Computed values

crystal  symmetry  system  theory  result  lab value
Li2HgGeSe4  I-42m  -  DFT-r2SCAN  theoretical density 5.08 g cm⁻³; formation energy ΔEcp relative to the most competing phases -2 meV per atom; cohesive energy per atom 2.96 eV atom⁻¹  Li2HgGeSe4 (orthorhombic, Pmn21): density 5.119 g/cm³ (calculated from X-ray cell)
Mg8ZnN6  P6_3/mcm, #193  -  DFT-r2SCAN  shear modulus μ 79 GPa; Young's modulus (Y) 194 GPa  -
Ti4MoN4  I4/m  (001) surface  DFT-r2SCAN  E_surf 1.76 J m-2  -
Cd2TeSe  P-4m2  -  an optimally tuned hybrid with spin-orbit coupling  calculated bandgap energy 1.61 eV  -
Hf3MoN4  Pm-3m, #221  spin-restricted  DFT-r2SCAN  bulk modulus B0 293 GPa  -
lutetium sesquioxide  Ia-3, #206  -  DFT-r2SCAN  E_f -3.86 eV atom⁻¹  formation enthalpy -1877 kJ/mol (powder, 298.15 K, assessed combustion calorimetry)
Dy4NiTl  F-43m, #216  -  DFT-r2SCAN  theoretical density 9.85 g cm⁻³; N(EF) 0.94 per eV per atom  -
α-gallium(III) phosphate  P3_121, #152  -  DFT-r2SCAN  theoretical density 3.55 g cm⁻³; formation energy ΔEcp relative to the most competing phases -60 meV per atom; cohesive energy per atom 5.24 eV atom⁻¹  density 3.567 g/cm³ (trigonal)